Computed values

Compound & Space group & System & Theory & Remark & Result & experiment \\
\hline
ordered Hf0.5Ti0.5C & P4/mmm, tetragonal & (110) surface, 11.2 Å thick layer & WC & - & density of states within about 0.2 eV of the Fermi energy 0.189 states/eV per atom & - \\
AgLi2NbS4 & P-42m, tetragonal & - & SCAN & - & V/N 27 Å3/atom & - \\
CoNi2Si6 & I4/mmm, tetragonal & (100) surface, 7.6 Å thick layer & DFT (PBEsol) & - & density of states within about 0.2 eV of the Fermi energy 0.271 states/eV per atom & - \\
O2Si & Pna21, orthorhombic & (010) surface, 7.1 Å thick layer & DFT (PBE) & - & surface formation energy 1.9 J m-2 & O2Si (amorphous): mean surface energy = 0.259 J/m² (296 K, surface in air, HF solution calorimetry) \\
γ-CuBr & F-43m & (110) surface, 10.1 Å film & DFT (PBE) & - & mean nearest-neighbour distance 2.423 Å; slab thickness between the outermost nuclei 8.466 Å; shortest nearest-neighbor distance 2.387 Å & - \\
Cd3Se2Te2Zn & Cmm2, orthorhombic & - & DFT (PBEsol) & - & V/N 29 Å3/atom & - \\
O5V2 & Pnma, orthorhombic & Cl replacing O (Cl_O) (site 2 of 4), substitution level 1/20 & PBE+U & - & total magnetic moment per cell 0.998 Bohr magnetons; largest local magnetic moment (spin contribution) 0.986 Bohr magnetons & - \\
InGaSSe & Cm & sheet, 2 layers & PBE0@PBE & doubtful & ionization potential (IP) 6.4 eV & - \\
ordered Na0.5K0.5Cl & R-3m, rhombohedral & (11-20) surface, 10.6 Å thick layer & PET-OMat-S (machine-learned potential) & - & surface formation energy 0.2 J m-2 & - \\
PdNiGe & P3m1 & (11-20) surface, 8.1 Å film & DFT (PBE) & - & surface formation energy 1.1 J m-2 & - \\
Al4As2PSb & P-42m, tetragonal & - & PET-OMat-S (machine-learned potential) & - & B0 64 GPa & - \\
Ruddlesden-Popper Ba2PbO4 & I4/mmm & - & DFT (PBEsol) & - & calculated band gap 1.5 eV & band gap = 1.45 eV (powder, diffuse reflectance) \\